Simulation summary

| crystal | symmetry | case | method | remark | result | measured |
|---|---|---|---|---|---|---|
| InPd2Mn | Fm-3m, #225 | - | r²SCAN | - | E_f -0.57 eV/atom | - |
| Cu4BaP2 | Cmmm, #65 | - | GGA-PBEsol | - | mean density of states in a window of roughly ±0.2 eV centred on E_F 0.374 states/eV per atom; Voigt–Reuss–Hill shear modulus 35.90 GPa; Young's modulus E in the Hill approximation 93.64 GPa; VRH Poisson's ratio 0.304; aggregate compressional wave velocity V_P 4.444 km s⁻¹; transverse acoustic velocity v_T in polycrystalline form 2.358 km s⁻¹ | - |
| RbNaZnS2 | C2/c | - | r²SCAN+D3(BJ) | - | relative permittivity ε_r (electronic contribution, averaged over directions) 3.714; orientationally averaged refractive index in the long-wavelength limit 1.927 | - |
| MoNb2HfO6 | R3, #146 | same cell size and shape as HfV2MoO6 | PET-OMat-S (machine-learned potential) | - | lowest zone-center optical phonon frequency (negative if imaginary) 88.48 cm-1 | - |
| ZrSrP2O8 | C2/m, #12 | - | r²SCAN | - | volumetric mass density 3.651 g/cm3; mean nearest-neighbor separation 1.661 Å; a-axis length 8.327 Å; b lattice parameter 5.339 Å; cell parameter along the c axis 7.553 Å; lattice angle β of the conventional cell 92.31 degrees | - |
| AgMoHf2 | Fm-3m, #225 | - | GGA-PBEsol | - | mean density of states in a window of roughly ±0.2 eV centred on E_F 0.703 states/eV per atom; Fermi-surface average of v_F 4.367 10⁵ m/s; Voigt–Reuss–Hill shear modulus 57.79 GPa; Young's modulus E in the Hill approximation 154.7 GPa; stiffness matrix element C11 216.5 GPa; stiffness matrix element C12 130.4 GPa | - |
| Sc2O | P63mc, #186 | - | MS-PBEl | - | V/N 15.9 Å^3/atom | - |
| Co2Si | Fm-3m | on the lattice of Ir2Si | TM | - | net magnetization 0.43 Bohr magnetons per atom | - |
| W2C | R-3m | - | HSE | without LO-TO splitting | top zone-centre optical mode 712 cm-1 | - |
| Cu4TiTe2S2 | Fmm2 | - | GGA-PBEsol | doubtful | static dielectric constant 13.1 | - |
| KRb3Fr2H6 | Cm, #8 | - | GGA-PBEsol | - | relative permittivity ε_r (electronic contribution, averaged over directions) 3.263; orientationally averaged refractive index in the long-wavelength limit 1.806 | - |
| Zr5NbC6 | P-3m1, #164 | - | GGA-PBEsol | - | E_f -0.89 eV/atom | - |
| AsGa3N4 | R3m, #160 | - | PET-OMat-S (machine-learned potential) | without LO-TO splitting | top zone-centre optical mode 600 cm-1 | - |
| TiScN | P-6m2, #187 | - | GGA-PBEsol | - | K_0 133 GPa | - |
| PbCdP2 | I-42d, #122 | - | BEEF-vdW | - | V/N 28.4 Å^3/atom | - |
| Cu3AuNi2 | P4/mmm, #123 | - | HISS | - | V/N 12.3 Å^3/atom | - |
| VPd7 | I4/mmm | - | HISS | without LO-TO splitting | top zone-centre optical mode 244 cm-1 | - |
| CaThI4Br2 | C2 | - | r²SCAN+D3(BJ) | - | average distance between I and its 2 nearest neighbours 3.094 Å; average distance between Br and its 2 nearest neighbours 2.873 Å | - |
| L21 SnNi2Ti | - | - | HSE | - | V/N 13.9 Å^3/atom | volume 14.11 Å³/atom (diffraction) |
| ScTaP | P4/nmm | - | rVV10 | doubtful: it includes the strain energy of another functional's geometry | E_f -0.83 eV/atom | - |
| NiAs-type MgSe | P63/mmc | +3% biaxial strain in the (0001) plane, other dimensions held | HSE12 | - | calculated direct gap E_g,dir 3.163 eV | unstrained MgSe (zinc blende, F-43m): band gap 4.05 eV (300 K) |
| PbGa2HgCl4 | C2/m, #12 | - | GGA-PBEsol | - | directionally averaged hole effective mass (harmonic mean) 0.506 mₑ; Voigt–Reuss–Hill shear modulus 8.76 GPa; Young's modulus E in the Hill approximation 23.21 GPa; VRH Poisson's ratio 0.326; aggregate compressional wave velocity V_P 2.490 km s⁻¹ | - |
| CuCdLa2 | P4/mmm, #123 | same cell size and shape as La2AgCu | r²SCAN | without LO-TO splitting | top zone-centre optical mode 118 cm-1 | - |
| Mg2K2PAs | P4mm, #99 | - | PET-MAD-S 1.6 (machine-learned potential) | without LO-TO splitting | top zone-centre optical mode 322 cm-1 | - |